Computed values

hybrid DFT (HSE06) predicts that a neutral Si-site vacancy (site 2 of 6) in GeSi6C6Sn (space group Cm) (28 atoms/cell) has a density of electronic states g(E) within roughly 0.4 eV on either side of the Fermi level of 0.007 states/eV per atom. r2SCAN+D3(BJ)+SOC gives the (010) surface of MgY2F8 (space group C2/m) (10.5 Å thin film) an ionization energy of 8.8 eV. DFT (r2SCAN) predicts that a neutral As-site vacancy (site 2 of 5) in ordered InP0.375As0.625 (space group P3m1) (48 atoms/cell) (remark: doubtful) has a net spin magnetisation per cell of 0.333 μ_B and a largest local spin magnetic moment μ_spin of 0.035 μ_B. hybrid DFT (HSE06) predicts that stannite-type CuZn2InS4 has a calculated widest gap in the density of states around EF of 2.056 eV and a calculated HOMO-LUMO gap of 2.056 eV. Experiment gives NdSF (P4/nmm) a volume of 17.88 Å³/atom (diffraction). DFT (r2SCAN) gives PbFCl-type NdSF a volume per atom of 18 A^3/atom. DFT-LDA gives KRb5Br6 (space group Cm) a direction-averaged hole mass mh (harmonic mean) of 1.171 m_0 and an E_mix (ref. RbBr and KBr, both R3m) of 0.920 meV per atom. r2SCAN+rVV10 gives LaGeI (space group P-3m1) a density of electronic states g(E) within roughly 0.4 eV on either side of the Fermi level of 0.286 states/eV per atom. TASK predicts that a neutral Pd-site vacancy (site 1 of 5) in Pd14AuBi (space group P4/mmm) (32 atoms/cell) has a density of electronic states g(E) within roughly 0.4 eV on either side of the Fermi level of 1.180 states/eV per atom. r2SCAN+D3(BJ)-ATM gives a substitutional P impurity at the vanadium site (site 1 of 3) in Ba2V3O9 (space group P21) (sublattice concentration 1/6) a net spin magnetisation per cell of 2 μ_B and a largest local spin magnetic moment μ_spin of 0.777 μ_B. hybrid DFT (HSE06) gives a neutral P-site vacancy in Sc3P (space group Pnma) (32 atoms/cell) a density of electronic states g(E) within roughly 0.4 eV on either side of the Fermi level of 0.603 states/eV per atom. hybrid DFT (HSE06) gives the (110) surface of MnRhTe (space group F-43m) (6.4 Å thin film) a calculated electronic band gap of 0.0 eV. BLYP predicts that a (110) film of Zr3Se (approximately 8 Å thick) has a vacuum work function of 2.4 eV. DFT (r2SCAN) predicts that the (110) surface of LaTa2Fe3 (space group P4/mmm) (8.6 Å thin film) (remark: doubtful: the cells may be in different spin or electronic states, so their differences needn't come from the stated change) has a ⟨dNN⟩ of 2.626 Å and a minimum atomic pair distance r_min of 2.485 Å. DFT (r2SCAN) gives the (11-20) surface of Ba2ZnAl (space group R3m) (8.9 Å thin film) a vacuum work function of 2.6 eV. When Mg2Si (Fm-3m) is measured, the formation enthalpy is -67 kJ/mol. DFT-LDA predicts that Mg2Si (space group P-62m) (remark: doubtful: it includes the strain energy of another functional's geometry) has a heat of formation of 0.0 eV/atom. HISS gives the (110) surface of MgHN (space group Ama2) (7.0 Å thin film) (remark: doubtful: it includes the strain energy of another functional's geometry) a surface formation energy of 1.1 J/m^2. DFT (r2SCAN) gives Ba2MoW5Se6 (space group Pm) a volume per atom of 23 A^3/atom. DFT (r2SCAN) predicts that a substitutional Sn impurity at the Sb site (site 2 of 3) in Al4B2As3Sb3 (space group Cm) (sublattice concentration 1/9) has a substitution energy of 0.9 eV. hybrid DFT (HSE06) gives the (100) surface of W6Mo (space group I4/mmm) (7.9 Å film) (remark: doubtful: it includes the strain energy of another functional's geometry) a surface formation energy of 4.6 J/m^2. DFT (PBEsol) predicts that Zr2Ge (space group P-62m) has a volume per atom of 20 A^3/atom. DFT (r2SCAN) predicts that a substitutional Zn impurity at the Si site (4-fold site) in La2TiRh4Si3 (space group C222) (sublattice concentration 1/9) has a lattice parameter a of 5.842 Å, a b of 5.844 Å, a unit-cell parameter c of 10.54 Å, a mean dopant-site bond length (CN = 4) of 2.629 Å and a volume change per atom of 0.490 %. EAM (force field) predicts that PdNiCu2 (space group R-3m) has a lowest zone-center optical phonon frequency (negative if imaginary) of 61.04 cm-1. hybrid DFT (HSE06) predicts that Nb2WMo8 (space group C2/m) (remark: doubtful: it includes the strain energy of another functional's geometry) has a heat of formation of -0.1 eV/atom. HISS predicts that a (110) film of WIr3Co2 (~8 Å thick, indexed on the ordered crystal's axes, outermost Co replaced by Ru) has a calculated electronic band gap of 0.0 eV. DFT (PBEsol) predicts that the (100) surface of layered perovskite Sr2RuO4 (space group I4/mmm) (7.7 Å film) has a surface formation energy of 1.1 J/m^2. DFT (r2SCAN) predicts that the (11-20) surface of Ti4NiGaN2 (space group P-6m2) (5.9 Å film) has a calculated electronic band gap of 0.0 eV. DFT (PBEsol) gives a substitutional Pd impurity at the Zr site in cubic perovskite BaZrO3 (sublattice concentration 1/8) a substitution energy of 9.3 eV. DFT (r2SCAN) predicts that a neutral Y-on-Mg antisite in Mg3Y (space group Pm-3m) (32 atoms/cell) has a density of electronic states g(E) within roughly 0.4 eV on either side of the Fermi level of 0.735 states/eV per atom. SevenNet-l3i5 (machine-learned potential) gives the (100) surface of LaIrSbO (space group P4/nmm) (6.3 Å thin film) a surface formation energy of 0.9 J/m^2. DFT-LDA predicts that the (100) surface of SrTe3 (space group P-421m) (3.9 Å film) has an E_vac − E_CBM of 4.1 eV. hybrid DFT (HSE06) predicts that the (101) surface of Y5PtZn4 (space group P4/mmm) (10.4 Å thin film) has a density of electronic states g(E) within roughly 0.2 eV on either side of the Fermi level of 0.654 states/eV per atom. DFT-LDA gives Li2AgVS3Se (space group Cm) an electron effective mass of 2.31 m_0.